Formula & Symmetry & Case & Functional & Atomic volume [Å³/atom] & measured \\
\hline
YBaCuMnO$_5$ & P4mm, No. 99 & - & MACE-MPA-0 (machine-learned potential) & 13 & - \\
Cd$_5$Se$_4$Te & I-4m2, No. 119 & - & PET-OMat-S+D3(BJ) (machine-learned potential) & 30 & - \\
In$_2$SSe$_2$ & P-3m1, No. 164 & (0001) plane strained biaxially by +2% & LDA & 24 & - \\
SmNd & P6$_3$/mmc, No. 194 & - & PBEsol & 32 & - \\
FeZnO$_2$ & P4mm, No. 99 & - & rVV10 & 11 & - \\
CdMnTe$_2$ & Cmmm, No. 65 & (100) plane strained biaxially by +1% & PBE & 27 & - \\
tungsten dinitride (WN$_2$) & Fd-3m, No. 227 & - & PBEsol & 26 & WN2 (R-3m): volume = 13.18 Å³/atom (diffraction) \\
titanium (Ti) & P6/mmm, No. 191 & P = 12 GPa & GFN1-xTB (tight binding) & 17 & Ti (P63/mmc) at ambient pressure: volume = 17.66 Å³/atom (diffraction) \\